linzhiite (FeSi2) by r2SCAN → volume 12.2 Å³/atom [lab value: volume = 12.88 Å³/atom (diffraction)]
Rb2CuTaS4 (space group Fddd) by HSE06 → calculated band gap 2.97 eV
orthorhombic ZrTa2Tc2Os (space group Cmmm) by r2SCAN → density 14.12 g/cm³, energy above competing phases 26 meV/atom, cohesive energy 7.61 eV/atom, states at Fermi level 0.21 per eV per atom
rhombohedral AlGeTe (space group R-3m) by r2SCAN → density-of-states mass of the electrons 0.12 mₑ, electron mass in the lightest direction 0.07 mₑ, electron mass in the heaviest direction 0.46 mₑ, electrons' distance to the next band at their edge 1.24 eV, density-of-states mass of the holes 0.47 mₑ, hole mass in the lightest direction 0.14 mₑ
trigonal Y2BeZn2Si (space group P3m1) by PBEsol → resistivity at 300 K of a square wire 8 nm wide 48.0 μΩ cm
monoclinic Pd2PtH2 (space group Cc) by r2SCAN → magnetic moment 0.00 μB/atom
orthorhombic BaHo2O4 (space group Pnma) by r2SCAN, quasi-harmonic to first order → mean linear thermal expansion at 300 K by r2SCAN 9.3 10⁻⁶/K, mean linear thermal expansion from 300 to 1000 K by r2SCAN 10.2 10⁻⁶/K, mean Grüneisen parameter at 300 K by r2SCAN 1.54, thermal pressure coefficient at 300 K by r2SCAN 3.54 MPa/K
trigonal Ge2SiO6 (space group P-31m) by HSE06 → calculated band gap 4.28 eV
trigonal Ba2CaLaSb3 (space group P3c1) by r2SCAN+rVV10 → density 5.34 g/cm³, cohesive energy 4.10 eV/atom
Hg6(B3O6)(BO3) (space group R3) by r2SCAN with independent particles and HSE06's gap, at 589 nm → birefringence at 589 nm, if that lies below the direct gap 0.172, refractive index at 589 nm, if that lies below the direct gap 2.16
Ni3InN (space group Pm-3m) by phonons alone in r2SCAN, at 300 K → mean free path of electrons at 300 K in r2SCAN 11.1 nm
fluorite ThO2 by the Bethe-Salpeter equation (on r2SCAN's bands, from G0W0's gap) → calculated photon energy of the first bright exciton (counted from G0W0's gap) 6.65 eV